Computed values

formula & space group & system & functional & average volume per atom [Å^3/atom] & observed \\
\hline
rock-salt HgSe & Fm-3m & - & mBEEF & 24 & HgSe (F-43m): volume 27.98 Å³/atom (diffraction) \\
Sc₃GaN₄ (scandium gallium nitride) & Pmmm & +0.8% equibiaxial strain in (010) & DFT-r2SCAN & 11 & - \\
K2MgC2O6 & R-3m & - & DFT-r2SCAN & 12 & - \\
YVS4 & P-1 & at 1 GPa & PET-OMat-S+D3(BJ) (machine-learned potential) & 22 & - \\
InGaAl₂N₄ (indium gallium aluminum nitride) & P3m1 & - & PET-MAD-S 1.6 (machine-learned potential) & 12 & - \\
TaPd₂Zn intermetallic & P4/mmm & - & DFT-HSE06 & 15 & - \\
CrS₂ (chromium sulfide) & Pa3̄ & - & r²SCAN+rVV10 & 16 & - \\
ZnLaYAl intermetallic & F4̄3m & - & rev-vdW-DF2 & 25 & - \\